DFT results

With optPBE-vdW, we obtain for tetragonal AgAuPdSn (I4̄m2) a density of states within about 0.2 eV of the Fermi energy of 0.418 states/eV per atom and a mean Fermi speed of 7.781 10⁵ m/s.
Calculations on tetragonal Ag₂Cu₂InSn (I4mm) with HSE yield a volume of 18 Å³ per atom.
Calculations on monoclinic Pt₂S₄Se₂Zr (Cm) with rVV10 yield a bulk modulus K of 41 GPa.
Calculations on trigonal CuH₆IrK₂ (P3̄m1) ((0001)-plane biaxial strain: +1%, cell clamped out of plane) with MACE-MPA-0+D3(BJ) (machine-learned potential) yield a min. optical phonon freq. at Γ (imag. as negative) of -66.23 1/cm.
Calculations on tetragonal Mg₂PRb₂Sb (P4mm) with TASK yield an electron effective mass of 0.41 m₀.
Calculations on monoclinic SeOF₂ (selenium oxydifluoride) (P2₁/m) (P = 1 GPa) with r2SCAN+D3(BJ) yield a volume of 15 Å³ per atom. Measurements on SeOF2 (Pca21) at ambient pressure find a volume of 16.44 Å³/atom (diffraction).
With r²SCAN, we obtain for trigonal CdLiO₂Rb (P3m1) an electron effective mass of 0.31 m₀.
Calculations on MgSnP2 (I-42d) with GGA-PBEsol yield a bulk modulus K of 61 GPa.
With r²SCAN, we obtain for orthorhombic CN (Pnnm) (uniaxially strained by +1% along [010]) an energy relative to the unstrained structure of 0.914 meV atom⁻¹ and a stress along the uniaxial loading direction (positive for tension) of 4.724 GPa.
With r2SCAN+D3(BJ), we obtain for BN (F-43m) (+2% uniaxial strain along [001]) (remark: without LO-TO splitting) an ω_max(Γ) of 1040 1/cm. When unstrained BN (zinc blende, F-43m) is measured, the highest zone-centre phonon is 1055 cm⁻¹ (UV Raman).
Calculations on monoclinic TeO₂ (tellurium dioxide) (C2) (P = 4.5 GPa) with GGA-PBEsol yield a calculated lowest direct bandgap of 2.669 eV. Experimentally, TeO2 (alpha-TeO2 (paratellurite), P41212) at ambient pressure has a smallest direct gap of 3.79 eV (powder, diffuse reflectance spectroscopy).
Calculations on tetragonal Cs₃O₈Ta (I4̄2m) with PET-OMAD-S (machine-learned potential) yield a volume of 18 Å³ per atom.